## LaNbO4 [I41/a], +1.6% biaxial strain in the (001) plane
HSE06 results
calculated smallest valence-to-conduction band gap at the same k-point: 5.856 eV
strain energy: 5.372 meV/atom
average of the two in-plane principal stresses (tension taken as positive): 3.705 GPa
experiment: unstrained LaNbO4 (monoclinic fergusonite, C2/c): band gap = 4.35 eV (powder, UV-vis diffuse reflectance)

## 4H-SnS2 [P63mc], at 4 GPa
DD-RSH-CAM results
calculated smallest valence-to-conduction band gap at the same k-point: 2.392 eV
experiment: SnS2 (CdI2 type (C6), P-3m1) at ambient pressure: smallest direct gap = 2.88 eV (direct transition, optical absorption)

## ordered MgSe0.5Te0.5 [#156], (0001) in-plane biaxial strain of -1.5%, no out-of-plane cell relaxation
GW (G0W0 from PBEsol) results
calculated smallest valence-to-conduction band gap at the same k-point: 3.062 eV

## K2O2Pd [#36]
r2SCAN0 results
calculated smallest valence-to-conduction band gap at the same k-point: 4.598 eV

## ordered Cs0.2K0.8H [#12], under biaxial strain of -1.5% in the (001) plane
GW (G0W0 from PBEsol) results
calculated smallest valence-to-conduction band gap at the same k-point: 5.088 eV

## cassiterite (tin(IV) oxide), -1.2% uniaxial deformation along [100]
DSH results
calculated smallest valence-to-conduction band gap at the same k-point: 4.132 eV
experiment: unstrained SnO2 (tetragonal, P42/mnm): band gap = 3.6 eV

## In3NP2 [#44]
HISS results
calculated smallest valence-to-conduction band gap at the same k-point: 0.638 eV

## CdO6Pt3 [#65], fixed Pt3ZnO6 cell
GGA-PBEsol results
calculated smallest valence-to-conduction band gap at the same k-point: 0.419 eV

## rubidium azide [#166]
GW (G0W0 from HSE06) results
calculated smallest valence-to-conduction band gap at the same k-point: 7.362 eV

## In2Al2N3P [C2]
GW (G0W0 from HSE06) results
calculated smallest valence-to-conduction band gap at the same k-point: 1.610 eV

## Cd2HgZn3S6 [P3m1], +2% biaxial strain in the (10-10) plane, other dimensions held
r²SCAN results
calculated smallest valence-to-conduction band gap at the same k-point: 1.111 eV

## AsFeSb [#31]
HSE12 results
calculated smallest valence-to-conduction band gap at the same k-point: 1.870 eV

## Ge3Pb2SeTe4 [#44]
GW (G0W0 from r2SCAN) results
calculated smallest valence-to-conduction band gap at the same k-point: 0.805 eV

## CsAuS2 [P4/mbm]
HSE06 results
calculated smallest valence-to-conduction band gap at the same k-point: 2.488 eV

## TiSiC2 [R3m], +2% biaxial strain in the (0001) plane, other dimensions held
HISS results
calculated smallest valence-to-conduction band gap at the same k-point: 2.301 eV
strain energy: 14.14 meV/atom
average of the two in-plane principal stresses (tension taken as positive): 9.457 GPa

## ZrSnPtS6 [P3m1]
r2SCAN+D3(BJ) results
calculated smallest valence-to-conduction band gap at the same k-point: 1.506 eV

## ordered MgPbS0.5Se1.5 [#156], fixed Mg2Cd2SSe3 cell
HSE06 results
calculated smallest valence-to-conduction band gap at the same k-point: 2.130 eV

## GeMg4Se5 [#87], under biaxial strain of +0.5% in the (001) plane
HSE06 results
calculated smallest valence-to-conduction band gap at the same k-point: 1.746 eV

## In2O3S3Si2 [#1], -1% uniaxial deformation along [001]
B3PW91 results
calculated smallest valence-to-conduction band gap at the same k-point: 3.244 eV

## zircon-type yttrium vanadate, [001], [100] shear strain component = +3%
HISS+SOC results
calculated smallest valence-to-conduction band gap at the same k-point: 5.385 eV
strain energy: 1.963 meV/atom
shearing stress (τ): 1.600 GPa
experiment: unstrained YVO4 (I41/amd): band gap = 3.5 eV (host of activated phosphor)

## monoclinic Ga2S3 [Cc], +2.4% biaxial strain in the (001) plane, other dimensions held
WC results
calculated smallest valence-to-conduction band gap at the same k-point: 1.618 eV
experiment: unstrained Ga2S3 (Cc): band gap = 3.4 eV

## F6KLiPd [#149], fixed RbLiPdF6 cell
HSE06 results
calculated smallest valence-to-conduction band gap at the same k-point: 4.604 eV

## α-AgGaO2 [R-3m], +1% uniaxial strain along [11-20]
GGA-PBEsol results
calculated smallest valence-to-conduction band gap at the same k-point: 1.823 eV
experiment: unstrained AgGaO2 (β, cristobalite structure, Pna21): band gap = 2.18 eV

## ordered Mg0.5Cd0.25Zn0.25O [#99], under biaxial strain of -4.5% in the (001) plane
HSE06 results
calculated smallest valence-to-conduction band gap at the same k-point: 2.773 eV

## I4LiNa2Tl [#65], under biaxial strain of +1% in the (010) plane
SCAN results
calculated smallest valence-to-conduction band gap at the same k-point: 3.655 eV

## Ca3OSi [#74], fixed Sr3SiO cell
rMGGAC results
remark: doubtful: the run may have ended in a false, metastable or unconverged electronic or spin state
calculated smallest valence-to-conduction band gap at the same k-point: 1.179 eV
experiment: unstrained Ca3OSi (Imma): band gap = 0.87 eV (powder, diffuse reflectance)

## BaBiClO2 [#63]
GGA-PBEsol results
calculated smallest valence-to-conduction band gap at the same k-point: 3.256 eV
experiment: band gap = 3.71 eV (powder, UV-vis diffuse reflectance)

## orthorhombic tritantalum pentanitride, under biaxial strain of +2.25% in the (010) plane
GGA-PBEsol results
calculated smallest valence-to-conduction band gap at the same k-point: 1.347 eV

## tialite (dialuminium titanium pentaoxide), +2.4% uniaxial deformation along [010]
LDA results
calculated smallest valence-to-conduction band gap at the same k-point: 3.176 eV

## BiCuNa2 [#63]
GGA-PBEsol results
calculated smallest valence-to-conduction band gap at the same k-point: 0.457 eV

## GeMg2O6Ti [#12]
HSE06 results
calculated smallest valence-to-conduction band gap at the same k-point: 4.021 eV

## NaRhTe2 [#166]
PBEsol0 results
calculated smallest valence-to-conduction band gap at the same k-point: 2.032 eV